Crystal	Symmetry	System	Method	Result	measured
Ir4La3P4	Immm	Pt_Ir center (4-fold site), site fraction 1/12	DFT (r2SCAN)	density of states within about 0.4 eV of the Fermi level 0.380 states/eV per atom	-
Al4Cu3PtLa2	P-4m2	Si_Al center (site 2 of 3), site fraction 1/16	hybrid DFT (HSE06)	density of states within about 0.4 eV of the Fermi level 0.509 states/eV per atom	-
fct PtCo	-	-	SCAN	density of states within about 0.4 eV of the Fermi level 0.818 states/eV per atom; spin polarisation near the Fermi level -61.16 %; largest spin moment on one atom 2.202 μB	ordered moment 1.7 μB (for Co, on a powder)
Zr6C5	C2/m	Va_C⁰ center (site 1 of 3), 33-atom host supercell	DFT (r2SCAN)	density of states within about 0.4 eV of the Fermi level 0.299 states/eV per atom	-
Cu5Au3	Cmmm	Va_Cu⁰ center (site 1 of 3), 32-atom host supercell	r2SCAN+SOC	density of states within about 0.4 eV of the Fermi level 0.276 states/eV per atom	-
Ga3Cu2La	P6/mmm	-	vdW-DF-cx	density of states within about 0.4 eV of the Fermi level 0.329 states/eV per atom	-
IrNi3La2Ge4	P4mm	Ge_Ni⁰ center (5-fold site), 30-atom host supercell	DFT-PBEsol	density of states within about 0.4 eV of the Fermi level 0.635 states/eV per atom	-
Zr4Ti3N7	P-1	-	HISS	density of states within about 0.4 eV of the Fermi level 0.286 states/eV per atom	-
L12 Ni3Mn	-	Mg_Mn center, 11.1% Mg substitution	DFT (r2SCAN)	density of states within about 0.4 eV of the Fermi level 0.654 states/eV per atom; spin polarisation near the Fermi level -31.61 %; net spin moment of the cell 45.39 μB; largest spin moment on one atom 3.611 μB	-
Ti2LaSrO6	Pmn21	La_Sr⁰ center, 40-atom host supercell	vdW-DF	density of states within about 0.4 eV of the Fermi level 0.346 states/eV per atom	-
Mn3Fe3Ni	R3m	-	hybrid DFT (HSE06)	density of states within about 0.4 eV of the Fermi level 0.486 states/eV per atom; spin polarisation near the Fermi level -55.24 %; largest spin moment on one atom 3.809 μB	-
Bi6AuPd3Sb2	R-3	Hg_Au center, site fraction 1/4	optB88-vdW	density of states within about 0.4 eV of the Fermi level 0.443 states/eV per atom	-
ordered PdIn0.75Al0.25	R3	-	vdW-DF-cx	density of states within about 0.4 eV of the Fermi level 0.297 states/eV per atom	-
Al8Cu2MoW	P312	In_Al center (next to 6 Al, 3 Cu and 3 W), site fraction 1/24	DFT-PBEsol	density of states within about 0.4 eV of the Fermi level 0.571 states/eV per atom	-
Ta2ZrN4	Cmcm	Va_N⁰ center (next to 2 Ta and 2 Zr), 42-atom host supercell	r2SCAN+SOC	density of states within about 0.4 eV of the Fermi level 0.337 states/eV per atom	-
Pt3Ni3Co10	Imm2	-	DFT-PBEsol	density of states within about 0.4 eV of the Fermi level 1.114 states/eV per atom; spin polarisation near the Fermi level -60.39 %; largest spin moment on one atom 1.725 μB; energy of mixing from Co5Pt3 and Co5Ni3 in the Cmmm structure 3.804 meV/atom	-